DFT results

* inverse spinel Zn2SnO4 (Imma): DFT-r2SCAN a-axis CTE at 300 K 6.6 ×10⁻⁶ K⁻¹, thermal expansion coefficient along the b axis at 300 K 6.0 ×10⁻⁶ K⁻¹, c-axis CTE at 300 K 9.2 ×10⁻⁶ K⁻¹
* hcp Hf (P63/mmc): DFT-r2SCAN a-axis CTE at 300 K 5.6 ×10⁻⁶ K⁻¹, thermal expansion coefficient along the b axis at 300 K 5.6 ×10⁻⁶ K⁻¹, c-axis CTE at 300 K 7.9 ×10⁻⁶ K⁻¹ [measured: linear thermal expansion coefficient = 5.9 10⁻⁶/K (hcp), linear thermal expansion coefficient = 5.8 10⁻⁶/K]
* 2H-niobium diselenide: r2SCAN+rVV10 a-axis CTE at 300 K 6.6 ×10⁻⁶ K⁻¹, thermal expansion coefficient along the b axis at 300 K 6.6 ×10⁻⁶ K⁻¹, c-axis CTE at 300 K 12.0 ×10⁻⁶ K⁻¹
* scheelite-type lutetium orthovanadate (I4$_1$/a, #88): DFT-r2SCAN a-axis CTE at 300 K 5.2 ×10⁻⁶ K⁻¹, thermal expansion coefficient along the b axis at 300 K 5.2 ×10⁻⁶ K⁻¹, c-axis CTE at 300 K 9.8 ×10⁻⁶ K⁻¹ [measured: LuVO4 (I41/amd): linear thermal expansion coefficient = 3.6 10⁻⁶/K (in the basal plane, 298 to 1273 K, high-temperature powder XRD), linear thermal expansion coefficient = 11.8 10⁻⁶/K (along c, 298 to 1273 K, high-temperature powder XRD)]
* Mo2SeS3 (P3m1): r2SCAN+rVV10 a-axis CTE at 300 K 6.4 ×10⁻⁶ K⁻¹, thermal expansion coefficient along the b axis at 300 K 6.4 ×10⁻⁶ K⁻¹, c-axis CTE at 300 K 9.8 ×10⁻⁶ K⁻¹
* TiCuSn (P6$_3$mc, #186): DFT-r2SCAN a-axis CTE at 300 K 17.1 ×10⁻⁶ K⁻¹, thermal expansion coefficient along the b axis at 300 K 17.1 ×10⁻⁶ K⁻¹, c-axis CTE at 300 K -9.8 ×10⁻⁶ K⁻¹
* ScGaO$_3$ (C2/c, #15): DFT-r2SCAN a-axis CTE at 300 K 4.5 ×10⁻⁶ K⁻¹, thermal expansion coefficient along the b axis at 300 K 5.3 ×10⁻⁶ K⁻¹, c-axis CTE at 300 K 3.4 ×10⁻⁶ K⁻¹
* zinc oxide: DFT-r2SCAN a-axis CTE at 300 K 4.2 ×10⁻⁶ K⁻¹, thermal expansion coefficient along the b axis at 300 K 4.2 ×10⁻⁶ K⁻¹, c-axis CTE at 300 K 3.1 ×10⁻⁶ K⁻¹ [measured: linear thermal expansion coefficient = 4.75 10⁻⁶/K (in the basal plane, 300 K), linear thermal expansion coefficient = 3.02 10⁻⁶/K (wurtzite, along c, 300 K)]
* beta-gallium(III) selenide (Cc, #9): DFT-r2SCAN a-axis CTE at 300 K 8.5 ×10⁻⁶ K⁻¹, thermal expansion coefficient along the b axis at 300 K 10.8 ×10⁻⁶ K⁻¹, c-axis CTE at 300 K 10.1 ×10⁻⁶ K⁻¹ [measured: linear thermal expansion coefficient = 8.9 10⁻⁶/K (monoclinic)]
* MgNi$_2$O$_4$ (I4$_1$/a, #88): r2SCAN+U a-axis CTE at 300 K 4.7 ×10⁻⁶ K⁻¹, thermal expansion coefficient along the b axis at 300 K 4.7 ×10⁻⁶ K⁻¹, c-axis CTE at 300 K 9.3 ×10⁻⁶ K⁻¹
* Bi$_3$Se$_4$ (R-3m, #166): r2SCAN+rVV10 a-axis CTE at 300 K 2.7 ×10⁻⁶ K⁻¹, thermal expansion coefficient along the b axis at 300 K 2.7 ×10⁻⁶ K⁻¹, c-axis CTE at 300 K 51.0 ×10⁻⁶ K⁻¹
* WC-type molybdenum monocarbide: DFT-r2SCAN a-axis CTE at 300 K 4.2 ×10⁻⁶ K⁻¹, thermal expansion coefficient along the b axis at 300 K 4.2 ×10⁻⁶ K⁻¹, c-axis CTE at 300 K 3.7 ×10⁻⁶ K⁻¹ [measured: MoC (hexagonal): linear thermal expansion coefficient = 5.76 10⁻⁶/K; MoC (phase not stated): linear thermal expansion coefficient = 5.67 10⁻⁶/K (298 to 1273 K)]